Computed values

* ordered Hf0.5Zr0.5O2 (#65), +2.25% shear deformation between [100] and [010]: HSE06@PBE calculated band-gap energy 5.55 eV
* RbRe2O6 (Fd-3m): HSE06 calculated band-gap energy 0.00 eV
* FeCoB2 (Amm2): r²SCAN calculated band-gap energy 0.00 eV
* SrAl4 (#139), biaxially strained by +3% in the (110) plane: LDA (VWN) calculated band-gap energy 0.00 eV
* MgTeO4 (Cmcm): PBEsol (remark: doubtful) calculated band-gap energy 1.50 eV
* SnSi2O6 (C222): r²SCAN calculated band-gap energy 3.99 eV
* Cd2ZnS2Se (#156), under uniaxial strain of +2.4% in the [11-20] direction: HSE06@PBE calculated band-gap energy 1.84 eV
* NaLiC2 (Imm2), +3% biaxial strain in the (010) plane, other dimensions held: B3LYP calculated band-gap energy 5.29 eV
* RhNi5Al6 (P4/mmm): PBE calculated band-gap energy 0.00 eV
* Li2ZrTeO6 (#146), (0001) biaxial strain, ε∥ = +1.6%, ε⊥ = 0: PBE0 calculated band-gap energy 5.16 eV [observed: unstrained Li2ZrTeO6 (R3): optical gap 4.06 eV (at an unstated temperature)]
* Zn2As2O7 (zinc pyroarsenate) (#12): PBEsol calculated band-gap energy 1.70 eV
* MnTi2PbO6 (R3): WC calculated band-gap energy 1.42 eV
* BaTeF6 (#43), under uniaxial strain of -2% in the [010] direction: HSE06@PBE calculated band-gap energy 7.15 eV
* Pb2SnTiO6 (#38): r²SCAN calculated band-gap energy 2.68 eV
* SnGeSi (#25), ε = +1.5% along [001], all other strain components zero: r²SCAN calculated band-gap energy 0.00 eV
* CdZnSe2 (Cm): HSE06@PBE calculated band-gap energy 1.79 eV [observed: CdZnSe2 (alloy, F-43m): band gap 2.1 eV (experimental value quoted from Adachi's 2009 compilation)]
* VPO5 (vanadyl phosphate) (#12), +4.5% shear deformation between [010] and [100]: HSE06 calculated band-gap energy 3.30 eV
* cubic LaAlO3 (Pm-3m), +1% biaxial strain in the (111) plane: GW (G0W0 from PBEsol) calculated band-gap energy 4.73 eV [observed: unstrained LaAlO3 (R-3c): band gap 5.6 eV (single crystal, optical measurement)]
* double perovskite Ba2ZnMoO6, biaxially strained by -0.75% in the (001) plane: HSE06@PBE calculated band-gap energy 4.11 eV
* SiC (P63mc), +0.5% biaxial strain in the (0001) plane: PBE calculated band-gap energy 1.97 eV [observed: unstrained SiC (phase not stated): band gap 3.23 eV (one of several polytypes)]
* CaMg3H8 (#71), P = 3 GPa: PBE+D3(BJ) calculated band-gap energy 2.60 eV
* AsNbO4 (#33), under uniaxial strain of +1.6% in the [001] direction: revPBE calculated band-gap energy 2.58 eV
* W4SSe7 (P3m1), +2.4% uniaxial strain along [1-100]: PBE calculated band-gap energy 0.70 eV
* VSnSe4, ultrathin sheet, uniaxially strained by -2% along a shortest lattice vector: PBE calculated band-gap energy 0.00 eV
* chalcopyrite zinc germanium phosphide: HSE06@PBE calculated band-gap energy 1.91 eV [observed: band gap 2.2 eV (chalcopyrite, 0 K, direct)]
* NaGaP2S7 (#5): HSE06 calculated band-gap energy 3.05 eV
* ordered PbS0.25Se0.75 (#6), P = 6 GPa: r2SCAN+rVV10 calculated band-gap energy 0.78 eV
* MgAl2HfO6 (#51), Pmma-ordered, unlike-pair fraction 67%: PBE0@PBE calculated band-gap energy 6.19 eV
* ordered Ge0.5Si2.5N4 (#6), biaxially strained by +0.5% in the (010) plane: HSE06@PBE calculated band-gap energy 5.57 eV
* MgCu3Cd2O6 (P4mm), at 3 GPa: LDA calculated band-gap energy 0.00 eV
* Mn2Ta2O7 (#227), biaxially strained by +1.6% in the (001) plane: HSE06 (remark: not the ground state) calculated band-gap energy 3.25 eV
* Ag3TaSb2O9 (#164): PBE0@PBE calculated band-gap energy 3.89 eV